First-principles data

In4O9Ra3 in R-3m; r2SCAN; formation energy: -2.18 eV/atom
Ni5GeP in P4/mmm; r2SCAN; formation energy: -0.39 eV/atom
Ga8GeO14 in Pmc21; r2SCAN; formation energy: -1.98 eV/atom
pyrite-type OsS2 in Pa-3; r2SCAN+rVV10; formation energy: -0.53 eV/atom; vs experiment: formation enthalpy -147 kJ/mol
CoFe2Sn3 in Cmmm; r2SCAN; formation energy: 0.09 eV/atom
BeSe3Zn2 in I-4m2; r2SCAN+rVV10; formation energy: -0.84 eV/atom
Mn2NZn in Cmcm; r2SCAN; formation energy: -0.39 eV/atom
Au4InPd4 in I4/mmm; r2SCAN; formation energy: -0.26 eV/atom
ordered Sr3W0.875Mo0.125O6 in P-1; r2SCANh; formation energy: -2.96 eV/atom
AgCdGaSe3 in Cm; r2SCAN+rVV10; formation energy: -0.56 eV/atom
Hf7O16Ru in Fm-3m; r2SCAN0; formation energy: -3.44 eV/atom
La3LiTe4 in I4/mmm; r2SCAN+rVV10; formation energy: -1.72 eV/atom
Ag16Cd7RhGe8Te8Se24 in P1; r2SCAN+rVV10; formation energy: -0.26 eV/atom
monoclinic C5Nb6; r2SCAN; formation energy: -0.65 eV/atom
AsGaSZn in R3m; r2SCAN; formation energy: -0.68 eV/atom
In3Mg13 in P-6m2; r2SCAN; formation energy: -0.08 eV/atom